Calculated properties

[PET-OMAD-S (machine-learned potential)] GeSi5 in P-3m1: volume = 20.4 Å³/atom
[rigid-ion Morse (force field)] GeTiO4 in P312, (0001) in-plane biaxial strain of -0.5% (remark: doubtful): volume = 21.9 Å³/atom
[r²SCAN] Sn3Ge4SeTe6 in Cm, (001) in-plane biaxial strain of -2%: volume = 28.9 Å³/atom
[PBE+D3(BJ)] SnWS2Se2 in P-6m2: volume = 20.8 Å³/atom
[EAM (force field)] intermetallic Co2NiAl in P-6m2 (remark: doubtful: it relaxed to a cell whose proportions differ from the given one's by over 8%): volume = 12.2 Å³/atom
[GGA-PBEsol] wurtzite zinc monoselenide in P6_3mc, (0001) in-plane biaxial strain of +1%: volume = 22.6 Å³/atom; vs experiment: unstrained ZnSe (P63mc): volume 22.39 Å³/atom (diffraction)
[SevenNet-0+D3(BJ) (machine-learned potential)] WSeTe in R3m: volume = 22.5 Å³/atom
[GFN1-xTB (tight binding)] CSi7 in I-42m: volume = 18.7 Å³/atom